According to r²SCAN, Nb2Mo2CN3 (P3m1) has a phonon contribution to the basal-plane electrical resistivity at room temperature of 15.50 micro-ohm cm, a c-axis electron-phonon resistivity at room temperature of 87.50 micro-ohm cm, an electron-phonon coupling parameter of 0.438 and an electron mean free path at room temperature of 6.786 nm. At the LDA level, 1T-titanium disulfide shows a volume per atom of 17.3 Å^3/atom. When it is measured, the volume is 18.96 Å³/atom (diffraction). At the r²SCAN level, rhombohedral barium titanate (R3m, no. 160) (remark: doubtful: two programs disagree under PBEsol) shows an α$_{V}$/3 (300 K) of 6.913 ppm/°C, a linear thermal expansivity along c at room temperature of 5.284 ppm/°C and a macroscopic Grüneisen parameter at room temperature of 0.953. When BaTiO3 (P4mm) is measured, the linear thermal expansion coefficient is 6 10⁻⁶/K (273 to 323 K) and the linear thermal expansion coefficient is 6.4 10⁻⁶/K (along c). When BaTiO3 (tetragonal perovskite, P4mm) is measured, the Grüneisen parameter is 1 (293 K). According to optB88-vdW, Ba$_{3}$Sr$_{4}$O$_{7}$ (barium strontium oxide) (Immm, no. 71) has a volume per atom of 19.6 Å^3/atom. At the rVV10 level, TaN$_{2}$F$_{4}$ (P$\bar{1}$, no. 2) (under uniaxial strain of +1.5% in the [001] direction) shows a density of states within about 0.2 eV of the Fermi energy of 0.684 states/eV per atom, a total energy per atom referenced to zero strain of 0.231 meV/atom and a uniaxial normal stress (compression negative) of 0.170 GPa. According to PET-OMAD-S (machine-learned potential), SbAsN$_{6}$ (R3, no. 146) has a formation energy from the elements of 0.93 eV atom⁻¹. At the vdW-DF2 level, GeSc$_{2}$SeTe$_{3}$ (R3m, no. 160) (remark: without LO-TO splitting) shows a highest phonon wavenumber at q = 0 (without LO–TO splitting) of 233 cm⁻¹. At the BEEF-vdW level, intermetallic MgCd$_{2}$Sn (P4/mmm, no. 123) shows a formation energy from the elements of -0.03 eV atom⁻¹.